ordered Ta0.25Nb0.75Te2 (space group No. 156) by PBE+D3(BJ) -> density of states within about 0.4 eV of the Fermi level 0.710 states/eV per atom
PTaO4 (space group No. 63), in the PVO4 lattice by WC -> density of states within about 0.4 eV of the Fermi level 0.522 states/eV per atom
fct CoPt, opposite spins on successive (100) layers by DFT-LDA -> density of states within about 0.4 eV of the Fermi level 1.649 states/eV per atom, largest spin moment on one atom 1.535 μB; vs experiment: CoPt (P4/mmm): ordered moment 1.7 μB (for Co, on a powder)
NbW2MoSi8 (space group No. 10), (010) plane strained biaxially by +2.25% by DFT-LDA -> density of states within about 0.4 eV of the Fermi level 0.215 states/eV per atom, mean in-plane stress, positive in tension 8.967 GPa
Nb2WCrN4 (space group Amm2) by optB88-vdW -> density of states within about 0.4 eV of the Fermi level 0.389 states/eV per atom, spin polarisation near the Fermi level 47.07 %, largest spin moment on one atom 1.397 μB
NbW3S7Se (space group No. 156), +1.6% [11-20] uniaxial strain by GFN1-xTB (tight binding) -> density of states within about 0.4 eV of the Fermi level 0.251 states/eV per atom, energy relative to the unstrained cell 2.277 meV/atom, uniaxial stress, positive in tension 2.534 GPa
HfSnSe4 (space group No. 74) by DFT (PBEsol) -> density of states within about 0.4 eV of the Fermi level 0.270 states/eV per atom
CsLaBi2O7 (space group P4/mmm) by r²SCAN+rVV10 (remark: doubtful) -> density of states within about 0.4 eV of the Fermi level 0.093 states/eV per atom
MgIr6Ga6 (space group No. 191) by DFT-LDA -> density of states within about 0.4 eV of the Fermi level 0.618 states/eV per atom
ZrTa6C7 (space group No. 166), (0001) plane strained biaxially by -1.5% by DFT (PBEsol) -> density of states within about 0.4 eV of the Fermi level 0.292 states/eV per atom, energy relative to the unstrained cell 10.29 meV/atom, mean in-plane stress, positive in tension -10.00 GPa
Hf5C5O2 (space group No. 12) by AM05 -> density of states within about 0.4 eV of the Fermi level 0.146 states/eV per atom
W2TiMoSe8 (space group Pmm2), at 1 GPa by r²SCAN+D3(BJ) -> density of states within about 0.4 eV of the Fermi level 0.244 states/eV per atom
Sn2Pt3Se10 (space group No. 164) by vdW-DF-C09 -> density of states within about 0.4 eV of the Fermi level 0.195 states/eV per atom
V5MoN6 (space group No. 187), in the Nb5MoN6 lattice by DFT (r2SCAN) -> density of states within about 0.4 eV of the Fermi level 0.310 states/eV per atom
Fe7Co4Ni3 (space group No. 123), -2.25% [001] uniaxial strain by DFT (r2SCAN) -> density of states within about 0.4 eV of the Fermi level 0.769 states/eV per atom, spin polarisation near the Fermi level -66.31 %, largest spin moment on one atom 3.041 μB
Ru3RhCo2Al6 (space group No. 65), (001) plane strained biaxially by +1.6% by DFT (r2SCAN) -> density of states within about 0.4 eV of the Fermi level 0.529 states/eV per atom, mean in-plane stress, positive in tension 6.410 GPa
Fe2CoPt (space group No. 25), (001) plane strained biaxially by -0.8% by DFT (PBE) -> density of states within about 0.4 eV of the Fermi level 0.709 states/eV per atom, spin polarisation near the Fermi level -52.34 %, largest spin moment on one atom 2.876 μB
murdochite-type Ni6MnO8 by DFT (PBE) (remark: not the ground state) -> density of states within about 0.4 eV of the Fermi level 0.452 states/eV per atom, spin polarisation near the Fermi level -13.32 %, largest spin moment on one atom 2.429 μB
ordered W0.5Mo0.5S2 (space group No. 31) by DFT (r2SCAN) -> density of states within about 0.4 eV of the Fermi level 0.281 states/eV per atom
HfZr2CN2 (space group No. 5), uniaxially strained by +3.6% along [010], zero transverse strain by DFT (PBE) -> density of states within about 0.4 eV of the Fermi level 0.281 states/eV per atom, energy relative to the unstrained cell 20.39 meV/atom, uniaxial stress, positive in tension 14.35 GPa
Ta4PtAl11 (space group C222) by DFT (PBE) -> density of states within about 0.4 eV of the Fermi level 0.347 states/eV per atom
ordered W0.75Mo0.25Si2 (space group No. 12), pressure: 2.5 GPa by DFT (PBEsol) -> density of states within about 0.4 eV of the Fermi level 0.124 states/eV per atom
hexagonal Mn5Si3 (space group P63/mcm) by WC -> density of states within about 0.4 eV of the Fermi level 0.862 states/eV per atom, spin polarisation near the Fermi level -2.16 %, largest spin moment on one atom 2.752 μB; vs experiment: ordered moment 2.3 μB (for Mn, the largest of the sites' moments)
TaNb5As2P4 (space group No. 44), +0.5% [001] uniaxial strain by SCAN -> density of states within about 0.4 eV of the Fermi level 0.231 states/eV per atom
ordered Si1.5Ge0.5C (space group No. 8), pressure: 6 GPa by GFN1-xTB (tight binding) -> density of states within about 0.4 eV of the Fermi level 0.195 states/eV per atom
Ta3Mo3Co7 (space group No. 160) by BLYP -> density of states within about 0.4 eV of the Fermi level 1.097 states/eV per atom
Pt5B4 (space group No. 194) by r²SCAN+rVV10 -> density of states within about 0.4 eV of the Fermi level 0.327 states/eV per atom
Chevrel-phase LiMo6Se8 (space group R-3) by DFT (PBE) -> density of states within about 0.4 eV of the Fermi level 0.544 states/eV per atom
Co2NiPtGe2Si2 (space group No. 25) by r²SCAN+rVV10 (remark: doubtful) -> density of states within about 0.4 eV of the Fermi level 0.352 states/eV per atom, spin polarisation near the Fermi level -48.21 %
In7AlN3Sb5 (space group No. 156) by DFT (PBE) -> density of states within about 0.4 eV of the Fermi level 0.215 states/eV per atom
HfSn5O6 (space group No. 174) by LAK -> density of states within about 0.4 eV of the Fermi level 0.147 states/eV per atom
Th2Sb2SeS (space group No. 11), pressure: 3 GPa by LDA (VWN) -> density of states within about 0.4 eV of the Fermi level 0.588 states/eV per atom